First-principles data

crystal	space group	system	functional	remark	result	experiment
AgInTe2	I-42d	-	TASK	-	calculated E_g (direct) 1.066 eV	smallest direct gap = 1.12 eV (300 K, absorption)
Ca₃Ga₂O₆	#139	-	GW (G0W0@PBE)	doubtful: the differences between the cells may be largely numerical noise or rounding	calculated E_g (direct) 4.042 eV	-
NaMgSb	P4/nmm	+1% uniaxial strain along [110]	WC	-	calculated E_g (direct) 1.152 eV	-
Ba₂WO₅	#62	(001) plane strained biaxially by +1%	hybrid DFT (HSE06)	-	calculated E_g (direct) 4.370 eV; elastic strain energy 0.991 meV/atom; avg. in-plane stress (+ = tension) 1.292 GPa	unstrained Ba2WO5 (Pnma): band gap = 3.9 eV (powder, UV-vis diffuse reflectance)
PbLaAgSe₃	#11	-	DFT (r2SCAN)	-	calculated E_g (direct) 1.566 eV	-
PSeCl	#11	in the AsSeCl lattice	HSEsol	-	calculated E_g (direct) 1.089 eV; 50th-percentile optical transition energy 4.126 eV	-
OsGa₂	#70	-	DFT-PBEsol	-	calculated E_g (direct) 0.935 eV	-
Cd₇BeS₆Se₂	#156	(112̄0) plane strained biaxially by -1%	GLLB-SC	-	calculated E_g (direct) 1.707 eV	-
RbKLiP	#11	-	hybrid DFT (HSE06)	-	calculated E_g (direct) 1.698 eV	-
ordered In₀.₅Ga₀.₅F₃	#148	-	hybrid DFT (HSE06)	-	calculated E_g (direct) 6.868 eV	-
LiSeAsS	#8	(100) plane strained biaxially by +1%	hybrid DFT (HSE06)	-	calculated E_g (direct) 1.002 eV; 50th-percentile optical transition energy 1.726 eV	-
W4S4Te3Se	Cm	-1.6% uniaxial strain along [010]	HSE06+D3(BJ)	-	calculated E_g (direct) 0.585 eV	-
ordered Pb₂CdTe₀.₅S₀.₅Se₂	#5	(100) plane strained biaxially by +0.8%	hybrid DFT (HSE06)	-	calculated E_g (direct) 1.203 eV	-
ZnPb₄S₃Se₂	#139	-	hybrid DFT (HSE06)	-	calculated E_g (direct) 1.614 eV	-
ZrS₂	#187	-	HSE06+D3(BJ)	-	calculated E_g (direct) 1.660 eV	-
B₂PAs	#156	(0001) plane strained biaxially by +1.2%	HSE06@PBE	-	calculated E_g (direct) 3.050 eV	-
ordered Mg₀.₂₅Hg₀.₂₅Zn₀.₅O	#121	-	hybrid DFT (HSE06)	-	calculated E_g (direct) 1.776 eV; hole effective mass m_h* harmonically averaged over directions 1.130 m₀	-
CdTe	#136	-	hybrid DFT (HSE06)	-	calculated E_g (direct) 1.734 eV	CdTe (zinc blende, F-43m): band gap = 1.5 eV
CuAgBiO3	Pc	-	PBEsol+U+D3(BJ)	doubtful: the gap is so narrow that the bands may be crossed or inverted	calculated E_g (direct) 0.091 eV	-
Ba₂YBiO₂Te₃	#8	-	DFT-PBEsol	-	calculated E_g (direct) 1.895 eV	-
C₁₉Cr₂Fe₃O₁₉Sb₂	#2	under uniaxial strain of -3% in the [010] direction	DFT (r2SCAN)	-	calculated E_g (direct) 1.883 eV	-
ordered Mg₀.₄Cd₀.₆S₀.₆Se₀.₄	#44	-	hybrid DFT (HSE06)	-	calculated E_g (direct) 2.365 eV	-
LiTiRhGe	#216	in the LiHfRhGe lattice	hybrid DFT (HSE06)	-	calculated E_g (direct) 2.168 eV; hole effective mass m_h* harmonically averaged over directions 0.776 m₀	-
La₂NOCl	#156	-	PBEsol+SOC	-	calculated E_g (direct) 2.355 eV	-
InAlO₃	#161	(101̄0) plane strained biaxially by -1%	hybrid DFT (HSE06)	-	calculated E_g (direct) 4.149 eV	-
Pb₂TiSnO₆	#225	-	mBJ	-	calculated E_g (direct) 3.333 eV	-
Cs2CuAuCl2Br4	I4/mmm	-	DFT-PBEsol	-	calculated E_g (direct) 0.563 eV	-
Mg₇S₅Se₂	#166	(0001) plane strained biaxially by -2.4%	hybrid DFT (HSE06)	-	calculated E_g (direct) 3.836 eV; elastic strain energy 11.71 meV/atom; avg. in-plane stress (+ = tension) -4.416 GPa	-
Be2Cd3SSe4	I-4m2	+3% biaxial strain in the (001) plane	B3PW91	-	calculated E_g (direct) 2.362 eV	-
scheelite-type YVO₄	-	(100) plane strained biaxially by -1.2%	RS-DDH	-	calculated E_g (direct) 4.778 eV	unstrained YVO4 (I41/amd): band gap = 3.5 eV
MgSn3O4	I4mm	on the lattice of CdSn3O4	HSE06+D3(BJ)	-	calculated E_g (direct) 2.513 eV; hole effective mass m_h* harmonically averaged over directions 1.063 m₀	-
enargite-type Cu₃PSe₄	-	(001) plane strained biaxially by -3%	PBE0-1/3	-	calculated E_g (direct) 2.607 eV	unstrained Cu3PSe4 (Pmn21): band gap = 1.35 eV (optical band gap)